Simulation summary

When La2Ir3Si5 (Ibam, No. 72) is calculated with r2SCAN, the electrons per atom (filled shells, Si 3p) is 2.7 and the band centre from the Fermi level (filled shells, Si 3p) is -4.06 eV.
We ran r2SCAN+rVV10 on HgIn2SnBr4 (C2/m) and found that its nearest neighbours (Sn–Br) is 2.95 Å, its nearest neighbours (In–Br) is 3.11 Å and its nearest neighbours (Hg–In) is 3.21 Å.
When Mg2RhBi (P4/mmm, No. 123) is calculated with r2SCAN, the field gradient Vzz (Bi) is -19.7 ×10²¹ V/m², the field gradient's asymmetry (Bi) is 0.00, the quadrupole coupling size (Bi) is 201 MHz and the highest NQR line (Bi) is 33.4 MHz.
We ran HSE06 on LiW6CCl18 (P1, No. 1) and found that its theoretical least direct gap is 1.06 eV.
When RuPt4 (R-3m) is calculated with r2SCAN, the nearest neighbours (Ru–Pt) is 2.68 Å and the nearest neighbours (Pt–Pt) is 2.76 Å.
We ran r2SCAN+rVV10 on BaIrSb2 (Cmcm, No. 63) and found that its electrons per atom (filled shells, Ba 5p) is 6.0, its band centre from the Fermi level (filled shells, Ba 5p) is -13.60 eV, its electrons per atom (filled shells, Ir 5d) is 8.3, its band centre from the Fermi level (filled shells, Ir 5d) is -2.78 eV, its electrons per atom (filled shells, Sb 5s) is 1.7 and its band centre from the Fermi level (filled shells, Sb 5s) is -9.73 eV.
We ran r2SCAN on Mg2Cu2Al (Immm) and found that its field gradient Vzz (Mg) is -0.65 ×10²¹ V/m², its field gradient's asymmetry (Mg) is 0.23, its quadrupole coupling size (Mg) is 3.11 MHz, its highest NQR line (Mg) is 0.924 MHz, its field gradient Vzz (Cu) is -4.16 ×10²¹ V/m² and its field gradient's asymmetry (Cu) is 0.90.
When Cu2Ga2Se3S (C2, No. 5) is calculated with r2SCAN, the r2SCAN gap without the coupling is 0.73 eV. Experimentally, CuGaS0.5Se1.5 (alloy, I-42d) has a band gap of 1.87 eV (experimental value quoted from Samanta).
We ran r2SCAN+rVV10 on strontium phosphide (I-42d, No. 122) and found that its volume is 30.0 Å³ per atom.
When Pd3Au2Sn2 (R-3m, No. 166) is calculated with r2SCAN, the nearest neighbours (Pd–Sn) is 2.62 Å and the nearest neighbours (Pd–Au) is 2.83 Å.
We ran r2SCAN+rVV10 on Ba4SnAs4 (P42/nmc) and found that its bulk modulus is 40 GPa.
We ran r2SCAN+rVV10 on BaSrPdIn (R3m) and found that its quadrupole coupling size (Sr) is 14.9 MHz, its highest NQR line (Sr) is 2.49 MHz, its field gradient Vzz (Pd) is 8.34 ×10²¹ V/m², its field gradient's asymmetry (Pd) is 0.00, its quadrupole coupling size (Pd) is 133 MHz and its highest NQR line (Pd) is 39.9 MHz.
When Ca3Cu4Ge4 (Immm, No. 71) is calculated with r2SCAN, the absorption of a small sphere in water (400 to 700 nm) is 15 μm²/μm³ and the absorption of a small sphere in water (700 to 1350 nm) is 11 μm²/μm³.
We ran r2SCAN shifted to the HSE06 gap on Mg4SnN4 (P-1, No. 2) and found that its refractive index at 589 nm (at 22° from b) is 2.45, its refractive index at 589 nm (at 36° from a) is 2.47 and its refractive index at 589 nm (at 38° from c) is 2.63.
When Pd2CuZn3Ga3 (P-62m) is calculated with r2SCAN, the interband ε2 (3 eV) is 12 and the interband ε2 (5 eV) is 7.7.
When manganese thiochromite (C2/m, No. 12) is calculated with r2SCAN, the electrons per atom (filled shells, Mn 3d) is 5.3, the band centre from the valence band top (filled shells, Mn 3d) is -3.27 eV, the electrons per atom (filled shells, Cr 3d) is 4.7, the band centre from the valence band top (filled shells, Cr 3d) is -2.70 eV, the electrons per atom (filled shells, S 3p) is 4.8 and the band centre from the valence band top (filled shells, S 3p) is -3.64 eV.
We ran r2SCAN on ScNiPtGa (P-6m2, No. 187) and found that its formation energy is -0.84 eV per atom.
We ran r2SCAN+rVV10 on Cs3KCl4 (Cmmm, No. 65) and found that its mean Bader basin volume (Cs) is 39.3 Å³, its mean Bader basin volume (K) is 23.4 Å³ and its mean Bader basin volume (Cl) is 39.9 Å³.
When Mg3CuGa2 (Pnma) is calculated with r2SCAN, the mean Bader charge (Mg) is 1.51 e, the mean Bader charge (Cu) is -1.01 e and the mean Bader charge (Ga) is -1.76 e.
We ran r2SCAN+rVV10 on CsAs2Se4 (P-1, No. 2) and found that its electron mass (at 28° from [01−1]) is 0.52 m_e, its electron mass (at 20° from [1−1−1]) is 0.74 m_e and its electron mass (at 15° from [111]) is 1.9 m_e.
We ran r2SCAN on La2MgCoAl (P4/mmm) and found that its plasma frequency is 3.42 eV, its rms Fermi velocity is 3.85 ×10⁵ m/s, its resistivity times mean free path is 18.2 ×10⁻¹⁶ Ω m², its lowest plasma frequency is 3.38 eV, its highest plasma frequency is 3.49 eV and its resistivity times mean free path along best axis is 16.2 ×10⁻¹⁶ Ω m².
We ran r2SCAN+rVV10 on CsFeS2 (Immm, No. 71) and found that its electrons per atom (filled shells, Cs 5p) is 6.0, its band centre from the valence band top (filled shells, Cs 5p) is -8.04 eV, its electrons per atom (filled shells, Fe 3d) is 6.3, its band centre from the valence band top (filled shells, Fe 3d) is -3.56 eV, its electrons per atom (filled shells, S 3p) is 4.9 and its band centre from the valence band top (filled shells, S 3p) is -2.43 eV.
When InMoO4 (C2/c, No. 15) is calculated with r2SCAN+U, the bulk modulus is 162 GPa.
We ran r2SCAN+rVV10 on ScPu2Cl6 (C2/m, No. 12) and found that its magnetic moment is 1.44 μB per atom.